Calculated properties

Compound; Space group; Case; Theory; Remark; Result; observed
BrCl3LaTl; Pmc21; -; r²SCAN+rVV10; -; net magnetization 0.0 μB per atom; -
Na3Tl; I4/mmm; -; PBEsol; -; phonon-limited (1/ρ)(dρ/dT) at room temperature 0.34 % per K; -
F6LaRaTl; I4mm; -; r²SCAN; -; "electronic dielectric constant 2.58; frequency of the lowest-lying optical mode 42 cm-1; maximum vibrational wavenumber 367 cm-1"; -
Al7CoLi3Ni3; R3m; -; phonons alone in PBEsol, at 300 K; -; electron mean free path at room temperature 14.5 nm; -
Cu2OF2; C2/c; -; r²SCAN; -; net magnetization 0.0 μB per atom; -
SrCaPt; F-43m; wavelength: 633, thickness: 10; PBEsol; -; "lowest plasma energy ħω_p over all polarisations 2.05 eV; second-highest principal plasma energy divided by the highest 1; width of the transparency window above the lowest plasmon 0.00 eV; power reflection coefficient at 633 nm 67 %; plasmonic quality factor −ε1/ε2 at 633 nm 0.76; CIELAB lightness 85"; -
ClGaTe; Pnnm; -; r²SCAN+D4; -; net magnetization 0.0 μB per atom; -
CaF6Sn2; P1; -; r²SCAN+rVV10, an upper bound; -; stabilisation energy of the polar phase relative to the non-polar reference -4.3 meV atom⁻¹; -
AuBiCs2; Cmcm; temperature: 600, doping: 19; a constant relaxation time in r²SCAN; -; "thermopower at n = 10¹⁹ cm⁻³ and T = 600 K within the constant scattering time approximation -412 uV/K; thermoelectric power from the band structure alone for 10¹⁹ holes/cm³ at 600 K 505 uV/K"; -
InSbTe; P3m1; wavelength: 532, thickness: 10; PBE; -; "chroma in the L*a*b* color space 0.00; flat-surface absorptance averaged over the solar spectrum 17 %; VLT of a 10 nm film 22 %; width of the photon-energy interval showing hyperbolic behaviour 0.00 eV"; -
BCaLaO4; P-62c; -; PBE0; -; formation energy -3.2 eV atom⁻¹; -
URe3C; Pm-3m; -; r²SCAN; -; "shear modulus μ 146 GPa; tensile modulus 378 GPa"; -
KLuTe2; R-3m; -; r²SCAN+rVV10; -; average volume per atom 34 A^3/atom; -
LaScO3; Imma; -; HSE06; -; computed minimum direct band gap 5.57 eV; LaScO3 (Pnma): band gap 6.0 eV (onset of optical conductivity)
CaO7Tl2V2; R-3m; -; a learned potential, on a structure that the potential relaxed and DFT didn't; -; "V_MLIP (MLIP-relaxed geometry, not DFT-relaxed) 18.78 A^3/atom; ΔEf with both energy and relaxation from an ML potential instead of DFT -2.231 eV atom⁻¹; MLIP energy above competing phases (MLIP-relaxed structure, no DFT relaxation) 52 meV atom⁻¹"; -
F4Hg3O4Te2; P-1; -; HSE06; -; static dielectric constant 6; -
K2IrH6; Fm-3m; -; r²SCAN; the magnetic order is undecided; "largest atomic magnetic moment 0.42 μB; saturation magnetization 0.09 T; energy of the lowest non-ferromagnetic order relative to the ferromagnetic state 0.0 meV per magnetic atom"; -
B4HfTa; P6/mmm; -; r²SCAN; -; formation energy -0.9 eV atom⁻¹; -
LiHfRh2; Fm-3m; -; r²SCAN; -; "width of the photon-energy interval showing hyperbolic behaviour 0.00 eV; chroma in the L*a*b* color space 18; CIELAB lightness 75; CIELAB a* 18; b* value 0.00; lowest plasma energy ħω_p over all polarisations 5.65 eV"; -
Tc5Ti; P-62m; -; r²SCAN; -; average volume per atom 14 A^3/atom; -
BeLaPt; P213; -; a learned potential, which relaxed it where DFT didn't; -; "MLIP equilibrium volume V0 20.03 A^3/atom; MLIP formation energy of the MLIP-relaxed structure -0.701 eV atom⁻¹; MLIP hull distance at the MLIP-optimized geometry 97 meV atom⁻¹"; -
ZrNI; R-3m; -; r²SCAN+rVV10; -; electron effective mass 0.84 m₀; -
In2K2O6Pb; C2/m; -; r²SCAN; -; formation energy -1.6 eV atom⁻¹; -
K3NbO7W; Pnnm; -; at 0 K, the Pockels tensor; -; "largest component of the clamped Pockels tensor 0.00 pm/V; maximum clamped electro-optic figure of merit n³r/ε (ε along the field) 0.00 pm/V; maximum clamped electro-optic figure of merit n³r 0.00 pm/V"; -